[DFT-r2SCAN] Li2PtAl [F-43m]: cell length a = 6.014 Å; vs experiment: a = 5.996 Å (diffraction)